Simulation summary

crystal & space group & system & method & result & measured \\
\hline
zabuyelite (Li$_2$CO$_3$) & C2/c & - & HSE06@PBE & computed lowest direct band-gap energy E$_{dir}$ 7.343 eV & optical gap 7.5 eV (roughly, between 7.1 and 7.6 eV by the onset's assumed shape, at 295 K, by reflection electron energy loss spectroscopy) \\
h-BN & P63/mmc & -1.5% biaxial strain in the (0001) plane & rev-vdW-DF2 & lowest ω$_{opt}$(Γ) (< 0 if imaginary) 34.80 cm^-1 & - \\